Computed values

crystal  space group  system  theory  remark  result  observed
CoAl  R-3m  -  r2SCAN+rVV10  -  calculated electronic band gap 0.0 eV  CoAl (Pm-3m): band gap = 0 eV (metallic, no gap)
CuAu-type In0.5Ga0.5P  -  -  PBEsol  -  Debye temperature from elastic constants 350.3 K  -
L12 Ni3Fe  Pm-3m  -  r²SCAN  -  average DOS within approximately ±0.2 eV of the Fermi level 0.589 states/eV per atom; spin polarisation of the electronic states near the Fermi level -57.29 %; largest local magnetic moment (spin contribution) 3.141 Bohr magnetons  ordered moment = 2.99 μB (Cu3Au type, for Fe, ordered state)
MgNiCr4O8  F-43m  +1.2% biaxial strain in the (111) plane  PBEsol  doubtful: a reported test of magnetic order or of stability may not show what is said of it  magnetization M 0.8 μ_B/atom  -
ordered Si0.5Sn0.5  Pm-3m  -  LDA  -  formation enthalpy 0.4 eV per atom  -
MgCoF4  Cmmm  -  LAK  -  largest local magnetic moment (spin contribution) 2.780 Bohr magnetons  -
ordered Sr0.5Ca0.5ZrO3  P4/mmm  -  PBEsol  -  effective mass of electrons 0.49 m₀  -
Cd5HgTe6  P3m1  -  BLYP  -  hole effective mass (harmonic mean over directions) 0.113 m₀  -
BaSr2Sn3O9  P4/mmm  -  HSE06@PBE  -  calculated direct band gap 3.641 eV  -
ordered Ge0.5Si0.5O2  C2  -  vdW-DF-cx  -  effective mass of electrons 0.96 m₀  -
ordered Rb0.5K3.5MnO3  C2/m  -  PBE+U  -  formation enthalpy -1.5 eV per atom  -
CaS  Fm-3m  on the lattice of SrS  HSE06  -  calculated electronic band gap 3.7 eV  unstrained CaS (Fm-3m): band gap = 4.5 eV
Mg2CuZnO4  P4mm  -  PBEsol  -  average DOS within approximately ±0.2 eV of the Fermi level 0.209 states/eV per atom; spin polarisation of the electronic states near the Fermi level -38.83 %; largest local magnetic moment (spin contribution) 0.459 Bohr magnetons  -
ordered KAgSe0.5Te0.5  P4mm  +2.4% uniaxial strain along [001]  PBE  -  atomic volume 30 Å3/atom  -
osbornite (TiN)  -  +1.5% biaxial strain in the (001) plane  PET-OMAD-S (machine-learned potential)  -  lowest ω_opt(Γ) (< 0 if imaginary) 492.9 1/cm  -
Fe3Pd  Cmmm  at 3 GPa  PBE  -  average DOS within approximately ±0.2 eV of the Fermi level 0.824 states/eV per atom; average band velocity magnitude at EF 3.424 10⁵ m/s; spin polarisation of the electronic states near the Fermi level -46.94 %; largest local magnetic moment (spin contribution) 2.728 Bohr magnetons; relative enthalpy ΔH vs. the Pm-3m polymorph -15.33 meV per atom  -